Calculated properties

crystal & space group & case & method & computed bandgap energy [eV] & expt. \\
\hline
ScBr3 & Pm-3m, cubic & - & HISS & 3.62 & ScBr3 (R-3): optical gap 3.5 eV (p to d band edge, approximate, optical absorption) \\
YAg2Si2 & Fmmm & - & HSE06 & 0.00 & - \\
Zr2SSe2Te & P3m1, trigonal & - & HSE06+D3(BJ) & 0.00 & - \\
ZnTe & P6_422, hexagonal & - & HSE06 & 1.34 & ZnTe (F-43m): band gap 2.3 eV (bulk) \\
NiRhF6 & R-3 & - & HSE06 & 2.02 & - \\
SrCdSi & I-4m2, tetragonal & - & HSE12s & 0.00 & - \\
ordered Mg0.6Cd0.4O & Immm, orthorhombic & - & RS-DDH & 3.38 & - \\
HfPtGa & P-6m2 & - & LDA & 0.00 & - \\
PdNiGe & P4/nmm, tetragonal & -0.5% uniaxial strain along [001] & rMS-RPBEl & 0.00 & - \\
HfAlC2 & P4/mmm, tetragonal & -2.4% uniaxial strain along [001] & HSE06 & 0.00 & - \\
BaSc2O2 & I4/mmm & - & HISS & 0.00 & - \\
ordered Hf0.5Zr0.5Au & P4mm, tetragonal & - & vdW-DF3-opt2 & 0.00 & - \\
BeMn4Se2Te3 & Cm, monoclinic & on the lattice of BeCd4Se2Te3 & r²SCAN+rVV10 & 0.83 & - \\
AgZn2Al3 & P2/m, monoclinic & - & LDA & 0.00 & - \\
zinc-blende AlN & - & -0.5% uniaxial strain along [111] & r2SCAN & 3.90 & unstrained AlN (zincblende, F-43m): band gap 5.34 eV \\
ScNbO4 & Cmc2_1, orthorhombic & - & HSE06 & 4.57 & ScNbO4 (monoclinic wolframite-type, P2/c): band gap 4.8 eV (powder, UV-vis diffuse reflectance) \\
YCu4Ag & F-43m & - & HSE06 & 0.00 & - \\
Mg2Zn2Se3Te & R3m, rhombohedral & - & r²SCAN+rVV10 & 1.37 & - \\
CoAsO4 & C2/m, monoclinic & -1.2% biaxial strain in the (100) plane & HISS & 5.51 & - \\
beta-MoB & Cmcm & -1.6% biaxial strain in the (001) plane & revTPSS & 0.00 & unstrained MoB (β, Cmcm): band gap 0 eV (metallic, no gap) \\
Cd3Ga3Sb3SeS2 & Cm & - & PBE0 & 1.55 & - \\
La3CuGe3 & Imm2, orthorhombic & -3% biaxial strain in the (001) plane & HSE06 & 0.00 & - \\
3R-WS2 & R3m, rhombohedral & at 1 GPa & LDA & 0.88 & WS2 (3R, R3m) at ambient pressure: optical gap 2.07 eV \\
FrK3Br4 & Cmmm & on the lattice of FrK3Cl4 & HSE06 & 5.48 & - \\